{"formula": "orthorhombic FeSi2 (iron disilicide)", "sg": "Cmce, No. 64", "case": "-3% biaxial strain in the (010) plane, other dimensions held", "xc": "mTASK", "orientationally averaged effective hole mass (harmonic average) [m_0]": 0.297, "expt.": "unstrained FeSi2 (Cmce): hole mass = 0.9 m_e (multi-band fit to Udono's measured conductivity)"}
{"formula": "rhombohedral LiSc2BiO6", "sg": "R3, No. 146", "xc": "r2SCAN", "remark": "doubtful", "orientationally averaged effective hole mass (harmonic average) [m_0]": 1.988}
{"formula": "rhombohedral KAg2PCl6", "sg": "R3, No. 146", "xc": "HSE06", "remark": "doubtful", "orientationally averaged effective hole mass (harmonic average) [m_0]": 2.085}
{"formula": "rhombohedral Cd6S5Se", "sg": "R3m, No. 160", "case": "at 1 GPa", "xc": "PBEsol", "orientationally averaged effective hole mass (harmonic average) [m_0]": 0.324}
{"formula": "chalcopyrite zinc silicon arsenide", "case": "+2.4% uniaxial strain along [001]", "xc": "PBEsol", "orientationally averaged effective hole mass (harmonic average) [m_0]": 0.146, "energy difference ΔE with respect to the unstrained lattice [meV/atom]": 2.953, "uniaxial stress σ (positive in tension) [GPa]": 1.925}
{"formula": "rhombohedral Mg2AlTaO6", "sg": "R3, No. 146", "xc": "r2SCAN", "orientationally averaged effective hole mass (harmonic average) [m_0]": 1.723, "isotropic shear modulus μ (Hill approximation) [GPa]": 115.1, "polycrystalline Young's modulus (Hill) [GPa]": 290.5, "stiffness matrix element C11 [GPa]": 372.8, "stiffness matrix element C12 [GPa]": 136.9}
{"formula": "monoclinic InSe (indium monoselenide)", "sg": "C2/m, No. 12", "case": "-1.5% biaxial strain in the (100) plane", "xc": "optPBE-vdW", "orientationally averaged effective hole mass (harmonic average) [m_0]": 0.295, "energy difference ΔE with respect to the unstrained lattice [meV/atom]": 1.875, "average in-plane normal stress (+ tensile, − compressive) [GPa]": -0.688, "expt.": "unstrained InSe (hexagonal): hole mass = 0.5 m_e (in the basal plane)"}
{"formula": "tetragonal Rb2SrF2I2", "sg": "I4/mmm, No. 139", "xc": "OFR2", "orientationally averaged effective hole mass (harmonic average) [m_0]": 1.112}